Crystal & Space group & Case & Theory & Remark & E$_{form}$ [eV/atom] & experiment \\
\hline
Cd2SSe & P3m1 & - & PBE & doubtful: it includes the strain energy of another functional's geometry & -0.61 & - \\
GeBiSbTe4 & - & sheet & rev-vdW-DF2 & - & -0.09 & - \\
LaNiC$_2$ & Amm2, no. 38 & - & PBEsol & doubtful: it includes the strain energy of another functional's geometry & -0.26 & - \\
Ti$_2$AgCu & P4mm, no. 99 & - & WC & doubtful: it includes the strain energy of another functional's geometry & -0.09 & - \\
AgCu$_3$Ni$_2$Al$_2$ & Pmm2, no. 25 & - & r²SCAN+rVV10 & doubtful: it includes the strain energy of another functional's geometry & -0.18 & - \\
chalcopyrite AgAlSe$_2$ & - & - & PET-MAD-S 1.6 (machine-learned potential) & - & -0.74 & - \\
WMoN$_2$ & P6$_3$/mmc, no. 194 & - & MACE-MPA-0 (machine-learned potential) & - & -0.34 & - \\
HfBiZn & P4/mmm, no. 123 & 1 + 1 superlattice & r2SCAN & - & 0.05 & - \\
CsRbCu2S4 & Amm2 & 3 + 3 superlattice & PBEsol & - & -0.58 & - \\
HfTiGe$_2$ & Amm2, no. 38 & - & LDA & - & -0.54 & - \\
NbMoS4 & P-6m2 & - & PBE+D3(BJ) & - & -1.07 & - \\
ordered ZnTe0.25S0.25Se0.5 & P3m1, No. 156 & (2+2) SL & PET-MAD-S 1.6 (machine-learned potential) & - & -0.80 & - \\
La2Y2SbBi3 & P4/mmm & 1 + 1 superlattice & PET-OMAD-S+D3(BJ) (machine-learned potential) & - & -0.93 & - \\
CsSnBr$_2$Cl & P4/mmm, no. 123 & - & PET-OMat-S (machine-learned potential) & - & -1.45 & - \\
CrB-type NiB & - & - & PBE & doubtful: it includes the strain energy of another functional's geometry & -0.23 & formation enthalpy = -46 kJ/mol (quoted from thermochemical reference data) \\
BaSrTiSnO$_6$ & P4mm, no. 99 & 1 + 1 superlattice & SevenNet-l3i5 (machine-learned potential) & - & -2.65 & - \\
TiGe & F$\bar{4}$3m, no. 216 & - & PBE & - & 0.42 & - \\
In$_2$GaAlAs$_4$ & Pm, no. 6 & - & PBE+D3(BJ) & doubtful: it includes the strain energy of another functional's geometry & -0.23 & - \\
W$_3$Mo & P4$_2$/mmc, no. 131 & - & MACE-MPA-0 (machine-learned potential) & - & 0.13 & - \\
Ti$_2$W$_2$CN & Imm2, no. 44 & - & PET-OMAD-S (machine-learned potential) & - & -0.68 & - \\
MoSe2 & - & sheet & PBE+D3(BJ) & - & -0.58 & - \\
Li$_2$Al$_2$P$_2$IBr & P3m1, no. 156 & 1 + 1 superlattice & MACE-MPA-0 (machine-learned potential) & - & -0.26 & - \\
MoWGe$_2$Si$_2$ & P4mm, no. 99 & 1 + 1 superlattice & PBE & doubtful: it includes the strain energy of another functional's geometry & -0.16 & - \\
Zn$_2$PI & P3m1, no. 156 & - & PBE+D3(BJ) & - & -0.35 & - \\
VGeSi & F222 & - & r2SCAN & - & -0.23 & - \\
paraelectric LiTaO$_3$ & - & - & MACE-MPA-0 (machine-learned potential) & - & -2.86 & LiTaO3 (rhombohedral, R3c): formation enthalpy = -1416 kJ/mol, or -2.935 eV/atom (powder, 298 K, oxide melt solution calorimetry with thermochemical cycle) \\
YScAl$_2$N$_4$ & Cm, no. 8 & - & MACE-MPA-0 (machine-learned potential) & - & -1.35 & - \\
Mg$_2$CdAs$_2$ & P$\bar{4}$m2, no. 115 & - & PBEsol & - & -0.36 & - \\
HfNbN$_2$ & P$\bar{6}$m2, no. 187 & - & PET-OMat-S (machine-learned potential) & - & -1.42 & - \\
TaInS2 & P-6m2 & - & MACE-MPA-0 (machine-learned potential) & - & -0.88 & - \\
MnFeNi & I4mm, no. 107 & - & PBE & not the ground state; doubtful: the run may have ended in a false, metastable or unconverged electronic or spin state & 0.07 & - \\
AgGaSTe & P3m1, no. 156 & - & PBE & doubtful: it includes the strain energy of another functional's geometry & -0.11 & - \\